Computed values

r2SCAN+D3(BJ) run on Ba4AsSe2Cl (P2/m), Te substituting for As, 1 in 4 finished: computed widest DOS gap near the Fermi level EF = 0.783 eV, computed energy gap between occupied and unoccupied states = 0.000 eV
mBEEF run on tetragonal Al5Ag3 (P-4m2, No. 115), Zn(Ag) center (next to 4 Ag and 8 Al), 1 in 12 (remark: doubtful: it includes the strain energy of another functional's geometry) finished: energy of substitution = 0.22 eV
LDA run on Co2Al3Si (Fd-3m), Pd substituting for Co, 1 in 8 (remark: doubtful: it includes the strain energy of another functional's geometry) finished: energy of substitution = 0.68 eV
GGA-PBEsol run on orthorhombic CuLaS2(100) slab (Pnma, No. 62), 14.3 Å film finished: valence band maximum below the vacuum level = 4.98 eV
OFR2 run on tetragonal AgMg2GeTe4 (I-42m, No. 121), neutral Mg(i) center, 32-atom cell, from the pure elements (remark: doubtful: it includes the strain energy of another functional's geometry) finished: E_form = -1.42 eV
r2SCAN+D3(BJ) run on Sn2ZnO3 (Pmn21), sheet, 2 layers finished: computed bandgap = 1.99 eV
HSE12s run on monoclinic IrGeSe(100) slab (P21, No. 4), 11.2 Å film (remark: doubtful: it includes the strain energy of another functional's geometry) finished: surface formation energy = 0.99 J m⁻²
r2SCAN50 run on orthorhombic Cu2GeSe3 (Cmc21, No. 36) finished: E_onset (α = 10 μm⁻¹) = 3.512 eV, reflectivity at 589 nm = 22.77 %, refractive index at 589 nm = 2.825, imaginary part of the refractive index at 589 nm = 0.000, refractive index at 193 nm = 2.669, imaginary part of the refractive index at 193 nm = 1.434
LDA run on Fe6CoNi (P4/mmm) finished: ΔH_mix relative to Fe3Co (Fm-3m) and Fe3Ni (Fm-3m) = -1.413 meV per atom
vdW-DF3-opt2 run on orthorhombic Sn3In3Ni5Rh (Pmm2, No. 25) finished: density of states N(E) averaged over approximately EF ± 0.4 eV = 0.512 states/eV per atom
r²SCAN run on ZnHg3V4O14 (C2) finished: mean interatomic distance between zinc and its 6 nearest neighbouring atoms = 2.119 angstrom, mean interatomic distance between mercury and its 6 nearest neighbouring atoms = 2.400 angstrom
r²SCAN run on orthorhombic SnCa2S4(100) slab (Pbam, No. 55), 14.1 Å film finished: electron affinity (EA) = 4.79 eV
GGA-PBEsol run on hexagonal Ni3FeCo4 (P-6m2, No. 187) finished: magnetic moment per atom = 1.33 μB/atom
BEEF-vdW run on orthorhombic Zr6N2O (Pnnm, No. 58), neutral B(i) center, 36-atom cell, from the pure elements (remark: doubtful: it includes the strain energy of another functional's geometry) finished: E_form = -0.58 eV
B1WC run on spinel Mg2GeO4 finished: computed widest DOS gap near the Fermi level EF = 4.924 eV, computed energy gap between occupied and unoccupied states = 4.924 eV [experimental value: Mg2GeO4 (spinel, Fd-3m): optical gap 5.1 eV (film, spectroscopic ellipsometry)]
r²SCAN run on Co2Al5 (P63/mmc), Rh substituting for Co (6-fold site), 1 in 8 finished: lattice constant a = 7.673 angstrom, c-axis lattice parameter = 7.545 angstrom, doped-site bond distance d_avg, averaged over the 6 nearest neighbours = 2.405 angstrom, lattice volume change on a per-atom basis = 1.936 %
r2SCAN+SOC run on monoclinic Ru3Ta (C2/m, No. 12), neutral V(Ta) center, 32-atom cell, Ta-rich finished: E_form = 4.41 eV
LDA run on tetragonal ordered Hf0.5Zr0.5IrSb (P-42m, No. 111) finished: ΔEf = -0.69 eV per atom
r2SCAN+SOC run on tetragonal Pd2LaMg2(100) slab (I4/mmm, No. 139), 10.3 Å film (remark: doubtful: it includes the strain energy of another functional's geometry) finished: surface formation energy = 1.03 J m⁻²
r²SCAN run on orthorhombic CrCa3N3(001) slab (Cmcm, No. 63), 12.5 Å film finished: ⟨dNN⟩ = 2.038 angstrom, film thickness measured between the outermost atomic centers = 10.04 angstrom, minimum nearest-neighbour distance = 1.735 angstrom
LDA run on Ta5Te2, 2D form finished: E_vac − EF = 3.99 eV
HSE06+D3 run on monoclinic Al2Se5 (C2/m, No. 12), 2D form, 2 layers finished: electron band mass = 0.27 m₀
mBEEF run on Hf2Ga2Al (Fdd2) finished: density of states N(E) averaged over approximately EF ± 0.2 eV = 0.498 states/eV per atom
HSE12 run on InLiSi2O6 clinopyroxene(001) slab, 10.1 Å film (remark: doubtful: it includes the strain energy of another functional's geometry) finished: surface formation energy = 1.35 J m⁻²
MS0 run on AgF2 (I4/mcm), (101) surface, 8.6 Å film finished: E_vac − EF = 6.63 eV
GGA-PBEsol run on tetragonal Mo5Nb4Ti(110) slab (P4/mmm, No. 123), 9.0 Å film finished: density of states N(E) averaged over approximately EF ± 0.2 eV = 0.971 states/eV per atom
GGA-PBEsol run on hexagonal GaFe6Mn (P-6m2, No. 187), Au(Fe) center (site 2 of 2), 1 in 18 (remark: doubtful) finished: energy of substitution = 1.07 eV
r2SCAN+D3(BJ) run on trigonal Sn3SSe5 (P31m, No. 157) finished: ΔEf = -0.46 eV per atom
PET-OMat-S (machine-learned potential) run on Y4RuCu3 (P4/mmm) finished: average volume per atom = 20.6 Å³ per atom
r²SCAN run on chalcopyrite InCuTe2 finished: computed widest DOS gap near the Fermi level EF = 0.433 eV, computed energy gap between occupied and unoccupied states = 0.433 eV [experimental value: band gap 0.95 eV]
HISS run on monoclinic Hf3Fe2Si4 (C2/m, No. 12), neutral V(Fe) center, 36-atom cell finished: density of states N(E) averaged over approximately EF ± 0.4 eV = 0.287 states/eV per atom
MS-PBEl run on hexagonal GaZnMg(11-20) slab (P-6m2, No. 187), 13.0 Å film (remark: doubtful: it includes the strain energy of another functional's geometry) finished: surface formation energy = 0.88 J m⁻²